DFT results

CuPt-ordered In2AsSb (R3m) by PBE+D3(BJ) => formation enthalpy -0.1 eV per atom
CsRbHfF6 (P3m1) by PBEsol => computed lowest direct bandgap 7.316 eV
Lu1 Na1 O6 Zr2 (Fm-3m), constrained to the NaLaZr2O6 lattice by PBE => average nearest-neighbor distance 2.243 Å, mean bond length between the Lu site and its 12 nearest neighbours 2.929 Å
Al1 Ga1 Sb2 (P-4m2) by MS2 => computed energy gap 0.7 eV
Ga8 P7 Sb1 (Cm), uniaxial strain ε = +3% along [010] by PBE => hole effective mass mh* harmonically averaged over directions 0.210 m_0, ΔE vs. the undeformed cell 6.927 meV/atom, uniaxial stress σ (positive in tension) 3.395 GPa
Cs1 F1 (P6_3/mmc) by PBEsol => arithmetic mean of the Voigt and Reuss shear moduli 4.69 GPa, E_VRH 13.06 GPa, ΔE relative to the B1 phase 28.52 meV/atom, polycrystalline Poisson's ratio ν (Hill average) 0.393; vs experimental value: Cs1 F1 (NaCl structure, Fm-3m): shear modulus 9.61 GPa (polycrystal, 298 K, Voigt-Reuss-Hill average of single-crystal constants, from single-crystal elastic constants), Young's modulus 25.41 GPa (polycrystal, 298 K, Voigt-Reuss-Hill average of single-crystal constants, from single-crystal elastic constants), Poisson's ratio 0.323 (polycrystal, 298 K, Voigt-Reuss-Hill average of single-crystal constants, from single-crystal elastic constants)
Mg1 O2 Zn1 (R-3m), uniaxial strain ε = -2% along [0001] by HSE06@PBE => computed lowest direct bandgap 4.935 eV; vs experimental value: Mg1 O2 Zn1 (alloy, P63mc): band gap 4.5 eV (film)
Al1 In1 Sb2 (R3m) by MACE-MPA-0 (machine-learned potential) (remark: without LO-TO splitting) => ω_max(Γ) 289 cm-1
Ga1 P1 Ru2 (P2_1), uniaxial strain ε = -3% along [001] by PBEsol => maximum distance from Ru to its first-shell neighbors 2.505 Å, mean strain normal to the load axis 1.133 %
Ni2CuIn3 (Cmmm) by r2SCAN => ρ 8.339 g/cm3, average nearest-neighbor distance 2.617 Å, unit-cell parameter a 5.340 Å, unit-cell edge length b 8.924 Å, length of lattice vector c 4.391 Å, mean bond length between the Cu site and its 10 nearest neighbours 2.655 Å
orthorhombic MnNiGe (Pnma), +1.2% uniaxial strain along [010] by PBE (remark: doubtful) => uniaxial stress σ (positive in tension) 1.283 GPa
Ca1 Mn2 Se3 (P-3m1) by PBE (remark: not the ground state) => magnetization M 1.6 Bohr magnetons per atom